Calculated properties

In the lab, ZnTe (F-43m) shows a band gap of 2.26 eV. According to HSE06@PBE, zinc-blende ZnTe has a computed band gap of 1.90 eV. As measured, unstrained SnCs2Cl6 (Fm-3m) has a volume of 30.77 Å³/atom (diffraction). According to CHGNet 0.3.0 (machine-learned potential), vacancy-ordered double perovskite SnCs2Cl6 (-3% biaxial strain in the (001) plane) has a volume of 34.0 Å³/atom. When unstrained InGaO3 (P63/mmc) is measured, the volume is 11.42 Å³/atom (diffraction). According to PET-MAD-S 1.6 (machine-learned potential), InGaO3 (Cm) (+1% uniaxial strain along [010]) has a volume of 12.0 Å³/atom. At the optB88-vdW level, HfTiS4 (P-3m1) (+2.4% uniaxial strain along [0001]) shows a mean electron effective mass of 0.78 m_e.